DFT results

C14 TiZn2 (P63/mmc), Ga substituting for Zn (12-fold site), 1 in 24 by HSE06 -> density of states within about 0.4 eV of the Fermi level 0.332 states/eV per atom, spin polarisation near the Fermi level -6.38 %, largest spin moment on one atom 1.297 μB
tetragonal PbTiO3 (P4mm) by r2SCAN -> shear modulus (Hill average) 42.02 GPa, Young's modulus (Hill average) 105.1 GPa, elastic constant C11 238.1 GPa, elastic constant C12 103.8 GPa, elastic constant C13 71.98 GPa, elastic constant C33 41.63 GPa; vs measured: Young's modulus = 81 GPa (298 K), C11 = 235 GPa (perovskite, 300 K, Brillouin scattering), C12 = 101 GPa (Brillouin scattering), C13 = 70 GPa (tetragonal), C33 = 70 GPa (single crystal, Brillouin scattering)
Hf5TiRh8In2 (P2/m, no. 10) by r2SCAN -> volume 16.9 Å³/atom
In3GaTeSe3 (Pm, no. 6), sheet, 2L by MVS -> computed smallest direct gap 2.168 eV